Formula; Space group; Functional; Remark; Result; measured
monoclinic KTiTe2 (potassium titanium telluride); P2/c; r2SCAN meta-GGA; the magnetic order is undecided; "largest local moment 0.96 Bohr magnetons; μ_0M 0.10 T"; -
triclinic MnAlBO5; P-1; r2SCAN+U; -; "largest local moment 2.57 Bohr magnetons; μ_0M 0.00 T; ferromagnetic stabilization energy relative to the lowest competing magnetic order -25 meV per magnetic atom"; -
rhombohedral CrNiSi2 (chromium nickel silicide); R3; r2SCAN meta-GGA; -; "largest local moment 1.48 Bohr magnetons; μ_0M 0.00 T; absolute DOS spin polarization at E_F 0.00 %; ferromagnetic stabilization energy relative to the lowest competing magnetic order -14 meV per magnetic atom"; -
monoclinic Mg2NiTi5N8 (magnesium nickel titanium nitride); C2/m; r2SCAN meta-GGA; the magnetic order is undecided; "largest local moment 0.74 Bohr magnetons; μ_0M 0.05 T; absolute DOS spin polarization at E_F 7 %; ferromagnetic stabilization energy relative to the lowest competing magnetic order 0.0 meV per magnetic atom"; -
rhombohedral BaMn3FeF11 (barium manganese iron fluoride); R3c; HSE06 hybrid DFT; -; "largest local moment 4.25 Bohr magnetons; μ_0M 0.50 T; ferromagnetic stabilization energy relative to the lowest competing magnetic order -35 meV per magnetic atom"; -
monoclinic BiV3O6 (bismuth vanadium oxide); Cc; r2SCAN+U+rVV10; -; "largest local moment 1.50 Bohr magnetons; μ_0M 0.00 T; ferromagnetic stabilization energy relative to the lowest competing magnetic order -71 meV per magnetic atom"; -
CuFeO2; P3221; HSE06 hybrid DFT; -; "largest local moment 3.78 Bohr magnetons; μ_0M 0.00 T"; "CuFeO2 (delafosite, R-3m): ordered moment 4.4 μB (for Fe); CuFeO2 (delafossite, rhombohedral, R-3m): saturation moment per atom 1.25 μB (powder, in a saturating field, 8 K, pulsed-field magnetization)"
orthorhombic NiCoTe3 (nickel cobalt telluride); Cmc2_1; r2SCAN+rVV10; the magnetic order is undecided; "largest local moment 0.96 Bohr magnetons; μ_0M 0.12 T; absolute DOS spin polarization at E_F 21 %; ferromagnetic stabilization energy relative to the lowest competing magnetic order 3 meV per magnetic atom"; -